Calculated properties

Calculations on CsSnI2Br perovskite (space group P4/mmm) (-1.5% uniaxial strain along [100]) with DFT-PBEsol yield a frequency of the lowest Γ-point optical mode (negative values denote imaginary frequencies) of -104.1 cm⁻¹.
Calculations on Rb2PbO3 (space group Cmc21) with PET-MAD-S 1.6 (machine-learned potential) yield a volume of 21 Å3/atom. In the lab, Rb2PbO3 (Cmc21) shows a volume of 20.34 Å³/atom (diffraction).
Calculations on TiTaGe2 (space group Pmm2) (-1% biaxial strain in the (100) plane) with DFT-PBEsol yield a near-Fermi-level density of states (DOS, window half-width ≈ 0.2 eV) of 0.461 states/eV per atom, an average Fermi velocity of 5.673 10⁵ m/s and an average of the two in-plane principal stresses (tension taken as positive) of -1.941 GPa.
With rVV10, we obtain for wurtzite magnesium sulfide (started as wurtzite) (remark: doubtful: it includes the strain energy of another functional's geometry) an energy difference ΔE vs. the rock salt (B1) structure of -5.66 meV per atom.
With rigid-ion Morse (force field), we obtain for ordered Mg0.5Zn0.5O (space group P3m1) (+1.6% uniaxial strain along [0001]) a volume of 12 Å3/atom.
With DFT-PBE, we obtain for TiC (space group P63mc) a volume of 12 Å3/atom. As measured, TiC (Fm-3m) has a volume of 10.13 Å³/atom (diffraction).
With PBE+D3(BJ), we obtain for AuBiO2 (space group P4mm) a volume of 16 Å3/atom.
With MACE-MPA-0 (machine-learned potential), we obtain for ordered Mg0.5Zn0.5Al2O4 (space group F-43m) (-2% uniaxial strain along [001]) a volume of 10 Å3/atom.
With PBE+D3(BJ), we obtain for beta-Sn3N4 (space group P63/m) a frequency of the lowest Γ-point optical mode (negative values denote imaginary frequencies) of -63.20 cm⁻¹.
With DFT-PBEsol, we obtain for Al6Se7 (space group P21/m) (on the lattice of In6Se7) a mean nearest-neighbour distance of 2.511 angstrom and an Al-site bond distance averaged over the first neighbor shell of 2.837 angstrom.
With MEAM (force field), we obtain for 2H-silicon carbide (started as wurtzite) an energy per atom referenced to the Cm structure of -156.0 meV per atom.
With vdW-DF-cx, we obtain for L21 Co2FeAl (+1.5% uniaxial strain along [001]) (remark: doubtful) a near-Fermi-level density of states (DOS, window half-width ≈ 0.2 eV) of 0.278 states/eV per atom and a spin polarization around the Fermi energy of 59.46 %.
With DFT-PBE, we obtain for Ba4AlSn3 (space group Pmm2) (+1.2% biaxial strain in the (001) plane) a lattice parameter along the a axis of 4.751 angstrom, a cell parameter along the b axis of 5.353 angstrom, a c of 12.71 angstrom, a ρ of 4.792 g/cm^3, a mean nearest-neighbour distance of 3.315 angstrom and a minimum first-shell coordination distance d_min of Sn of 2.900 angstrom.
With PET-OMAD-S (machine-learned potential), we obtain for Y3In5N8 (space group Cmm2) (+1.2% biaxial strain in the (001) plane) an energy difference ΔE with respect to the unstrained lattice of 3.986 meV per atom and an average of the two in-plane principal stresses (tension taken as positive) of 3.972 GPa.
With revTPSS, we obtain for BaAl2HfO6 (space group P4/mmm) (remark: doubtful) an orientationally averaged effective hole mass (harmonic average) of 1.858 mₑ.
With DFT-r2SCAN, we obtain for LiMnAs (space group P4/nmm) a net magnetization of 0.0 μB per atom.
Calculations on GdB6 (space group Pm-3m) with DFT-PBE yield a heat of formation of -0.5 eV per atom.
With DFT-r2SCAN, we obtain for an atomically thin sheet of germanium monosulfide (+1% biaxial strain in its plane) an ionization potential of 5.4 eV.
With DFT-PBEsol, we obtain for Be12Co (space group I4/mmm) a ρ of 2.683 g/cm^3, a mean nearest-neighbour distance of 2.116 angstrom, a lattice parameter along the a axis of 7.129 angstrom, a c of 4.070 angstrom and an avg. NN distance at the Co site (20 neighbors) of 2.594 angstrom. When it is measured, the density is 2.493 g/cm³ (X-ray density) and a = 7.237, c = 4.249 Å (ThMn12 type).
With DFT-PBE, we obtain for Li5PS4Cl2 (space group Amm2) (-1% biaxial strain in the (001) plane) an orientationally averaged effective hole mass (harmonic average) of 1.362 mₑ, an energy difference ΔE with respect to the unstrained lattice of 0.788 meV per atom and an average of the two in-plane principal stresses (tension taken as positive) of -0.674 GPa.
Calculations on AlB3As4 (space group Imm2) (at 3 GPa) with DFT (LDA) yield a near-Fermi-level density of states (DOS, window half-width ≈ 0.4 eV) of 0.153 states/eV per atom.
Calculations on GeTiO4 (space group P321) (on the lattice of GeSiO4) with rev-vdW-DF2 yield a calculated energy band gap of 3.7 eV.
Calculations on Zn2NBr (space group P3m1) with PET-OMAD-S+D3(BJ) (machine-learned potential) yield a heat of formation of -0.3 eV per atom.
Calculations on As2SeTe2 (space group R-3m) with DFT (LDA) (remark: doubtful: it includes the strain energy of another functional's geometry) yield a heat of formation of -0.1 eV per atom.
Calculations on hexagonal indium nitride with DFT-PBEsol yield a lattice parameter along the a axis of 3.531 angstrom, a c of 5.704 angstrom, a ρ of 6.947 g/cm^3, a mean nearest-neighbour distance of 2.152 angstrom, a minimum first-shell coordination distance d_min of N of 2.152 angstrom and a longest N–X distance (X = first-shell neighbor) of 2.161 angstrom. In the lab, InN (P63mc) shows a = 3.54, c = 5.705 Å (hexagonal) and a density of 6.88 g/cm³ (hexagonal, 298 K).
With DFT-PBE, we obtain for AlTiTaO6 (space group P42nm) (remark: without LO-TO splitting) a highest Γ-point phonon frequency of 824 cm⁻¹.
Calculations on BaCr2O4 (space group Pmn21) with DFT-r2SCAN yield a largest local spin magnetic moment μ_spin of 2.850 μ_B.
With DFT-PBE, we obtain for Ba3C (space group P63/mcm) (+1% biaxial strain in the (0001) plane, other dimensions held) a mean nearest-neighbour distance of 2.819 angstrom, a minimum first-shell coordination distance d_min of Ba of 2.819 angstrom and a longest Ba–X distance (X = first-shell neighbor) of 2.819 angstrom.
With DFT-PBE, we obtain for ordered Sr0.5Ba0.5ZrO3 (space group P4/mmm) a ρ of 5.619 g/cm^3, a mean nearest-neighbour distance of 2.275 angstrom, a lattice parameter along the a axis of 5.949 angstrom, a c of 4.204 angstrom and an avg. NN distance at the Zr site (6 neighbors) of 2.103 angstrom.
With GW (G0W0@PBE), we obtain for Cu2O (space group Pn-3m) (+3% uniaxial strain along [110]) a calculated smallest valence-to-conduction band gap at the same k-point of 1.007 eV. Experiment gives unstrained Cu2O (Pn-3m) a band gap of 2.02 eV.
With SevenNet-0 (machine-learned potential), we obtain for Y2Si3P4O3 (space group P-421m) an isotropic shear modulus μ (Hill approximation) of 27.97 GPa, an isotropic Young's modulus in the Voigt–Reuss–Hill (VRH) scheme of 75.19 GPa, an elastic stiffness constant C11 of 121.5 GPa, an elastic stiffness constant C12 of 65.94 GPa, an elastic stiffness constant C13 of 59.68 GPa and an elastic stiffness constant C33 of 111.8 GPa.
With DFT-HSE06, we obtain for tausonite (strontium titanate) a calculated energy band gap of 3.3 eV. In experiments on it, the band gap is 3.25 eV (perovskite, indirect).